Calculations on VNbS4 (P-6m2) with rVV10 yield a formation energy of -1.05 eV/atom. Calculations on Ba$_{2}$Cs (P6$_{3}$/mmc) with LDA yield a formation energy of 0.17 eV/atom. Calculations on LaPd$_{2}$Si (R$\bar{3}$m) with PW91 yield a formation energy of -0.82 eV/atom. Calculations on Al$_{3}$O$_{6}$Sc (Cm) with LDA (remark: doubtful: it includes the strain energy of another functional's geometry) yield a formation energy of -3.40 eV/atom. With PBE+D3(BJ), we obtain for ReSTe (P$\bar{6}$m2) a formation energy of -0.08 eV/atom. With PBE+U, we obtain for Co$_{9}$EuGe$_{4}$ (I4/mcm) a formation energy of -0.20 eV/atom. Calculations on Ge$_{2}$SeTe (P4/mmm) with PET-MAD-S 1.6 (machine-learned potential) yield a formation energy of -0.04 eV/atom. With PBE, we obtain for HfO$_{6}$Sr$_{2}$Zr (I4/m) a formation energy of -3.34 eV/atom. Experimentally, BiAsO4 (phase not stated) has a formation enthalpy of -1.3736 eV/atom (298.15 K). With PBEsol, we obtain for BiAsO$_{4}$ (bismuth arsenate) (I$\bar{4}$) a formation energy of -1.20 eV/atom. Calculations on BiGe$_{2}$Sb$_{3}$Te$_{8}$ (Cm) with PBE yield a formation energy of 0.00 eV/atom. Calculations on Ba$_{2}$HfO$_{6}$Zr (P4/mmm) with PBEsol yield a formation energy of -3.44 eV/atom. With SCAN, we obtain for HfNb5C3N3 (Cm) (remark: doubtful: it includes the strain energy of another functional's geometry) a formation energy of -1.04 eV/atom. With PBEsol, we obtain for Br$_{3}$Cs$_{2}$Ge$_{2}$I$_{3}$ (Pmmm) (remark: doubtful: it includes the strain energy of another functional's geometry) a formation energy of -1.10 eV/atom. With PBE, we obtain for CuNi$_{3}$ (Cmmm) (remark: doubtful: it includes the strain energy of another functional's geometry) a formation energy of 0.05 eV/atom. When HgS (P3221) is measured, the formation enthalpy is -13.9 kcal/mol, or -0.301 eV/atom (cinnabar, 298 K). Calculations on alpha-mercury sulfide with PBE+D3(BJ) yield a formation energy of -0.24 eV/atom. In the lab, NbSi2 (P6422) shows a formation enthalpy of -138 kJ/mol (298 K). With PBE, we obtain for C40 niobium disilicide (P6$_{4}$22) a formation energy of -0.57 eV/atom. With LAK, we obtain for MoTe$_{4}$W (P2$_{1}$/m) (remark: doubtful: it includes the strain energy of another functional's geometry) a formation energy of -0.05 eV/atom. With PBEsol, we obtain for Fe$_{3}$Mn (P2/m) a formation energy of 0.05 eV/atom. Experimentally, Cu2NiSn (alloy, Fm-3m) has a formation enthalpy of -56.39 kJ/mol, or -0.1461 eV/atom (298 K, tin solution drop calorimetry). Calculations on Cu$_{2}$NiSn (F$\bar{4}$3m) with r²SCAN yield a formation energy of -0.01 eV/atom. Calculations on S$_{4}$VW (P$\bar{3}$m1) with PBE+D3(BJ) yield a formation energy of -0.98 eV/atom. With PBEsol, we obtain for Ta2MoN3 (P-6) a formation energy of -0.96 eV/atom. As measured, GaN (P63mc) has a formation enthalpy of -37.7 kcal/mol (standard heat of formation extracted from N2 equilibrium pressure curve, equilibrium N2 pressure). With PET-OMat-S (machine-learned potential), we obtain for zinc-blende GaN (F-43m) a formation energy of -0.52 eV/atom. Calculations on Pb$_{2}$ZrTiO$_{6}$ (PZT 50/50) (Fm$\bar{3}$m) with SevenNet-0 (machine-learned potential) yield a formation energy of -2.37 eV/atom. Experiment gives NaTl (Fd-3m) a formation enthalpy of -37.65 kJ/mol (quoted from Kubaschewski). With PBE+D3(BJ), we obtain for NaTl (Fd-3m) a formation energy of -0.14 eV/atom. Calculations on TiZn$_{2}$ (P6$_{3}$/mmc) with PBEsol (remark: doubtful: it includes the strain energy of another functional's geometry) yield a formation energy of -0.18 eV/atom. With r2SCAN+rVV10, we obtain for Ti4C2Ge (R3m) (remark: doubtful: it includes the strain energy of another functional's geometry) a formation energy of -0.37 eV/atom. With r2SCAN+SOC, we obtain for AuSi$_{4}$ (Ccce) (remark: doubtful: it includes the strain energy of another functional's geometry) a formation energy of 0.38 eV/atom. Calculations on SnGeSbGaS5 (P3m1) with r2SCAN+rVV10 (remark: doubtful: it includes the strain energy of another functional's geometry) yield a formation energy of -0.40 eV/atom. Calculations on Ag$_{2}$Ga$_{2}$Se$_{3}$Te (P3m1) with PBE+D3(BJ) yield a formation energy of -0.05 eV/atom. Calculations on NbS$_{4}$W (P$\bar{3}$m1) with rev-vdW-DF2 yield a formation energy of -1.07 eV/atom. Calculations on Y2ZnSe4 (Fd-3m) with PBEsol yield a formation energy of -1.50 eV/atom. Calculations on CGe$_{2}$HfSi$_{2}$ (Imm2) with PBEsol yield a formation energy of 0.12 eV/atom.